Computed values

| formula | symmetry | case | observed | method | remark | result |
|---|---|---|---|---|---|---|
| CdCs₄HgTe₂ | R3̄m | - | - | PBE+D3 | doubtful: it includes the strain energy of another functional's geometry | ΔE_f -0.7 eV per atom |
| Ba₂O₆TiZr | P4mm | - | Ba2O6TiZr (alloy, Pm-3m): band gap 3.3 eV (diffuse reflectance) | HSEsol | - | calculated bandgap 3.9 eV |
| CO₂ | P6₂22 | P = 3 GPa | - | r2SCAN meta-GGA | doubtful | reciprocal of the direction-averaged inverse hole effective mass 1.687 mₑ |
| β-Cr₂N | P3̄1m | - | band gap 0 eV (metallic, no gap) | PW91 | - | calculated bandgap 0.0 eV |
| NiAs-type CrSb | - | - | ordered moment 2.7 μB (for Cr, 298 K, neutron diffraction) | r2SCAN meta-GGA | - | density of states N(E) averaged over approximately E_F ± 0.2 eV 0.398 states/eV per atom; Fermi velocity averaged over the Fermi surface 5.410 10⁵ m/s; electron spin polarization in an energy window around E_F 52.53 %; highest spin magnetic moment among all atomic sites 3.157 μB |
| Al₂CoNi | P2/m | biaxially strained by -0.75% in the (010) plane | - | WC | - | density of states N(E) averaged over approximately E_F ± 0.2 eV 0.714 states/eV per atom; Fermi velocity averaged over the Fermi surface 3.423 10⁵ m/s; electron spin polarization in an energy window around E_F -26.95 %; highest spin magnetic moment among all atomic sites 0.531 μB |
| BrCu | P6₃mc | - | volume 23.77 Å³/atom (diffraction) | SevenNet-0 (machine-learned potential) | - | volume 23 Å³ per atom |
| C₃NbTa₂ | P3̄m1 | P = 6 GPa | - | DFT (PBE) | - | density of states at the Fermi level 0.281 states/eV per atom |
| Ag₃BO₃ | R3̄c | - | a = 9.878, c = 13.512 Å (diffraction) | DFT (PBE) | - | unit-cell parameter a 9.825 Å; length of lattice vector c 14.45 Å; crystallographic density D_x 6.310 g/cm³; mean NN distance 1.713 Å; shortest Ag–X distance (X in the first shell) 2.145 Å; maximum first-shell Ag–neighbour separation r_max 2.145 Å |
| Li₂NbO₆V | R3 | - | - | DFT (PBE) | - | reciprocal of the direction-averaged inverse hole effective mass 2.747 mₑ |
| SnGe2Si2 | Cm | -3% biaxial strain in the (100) plane, other dimensions held | - | DFT (PBEsol) | doubtful | total energy per atom referenced to zero strain 25.63 meV atom⁻¹ |
| AsO₃Pb | Fm3̄m | - | - | SevenNet-l3i5 (machine-learned potential) | - | ΔE_f -1.0 eV per atom |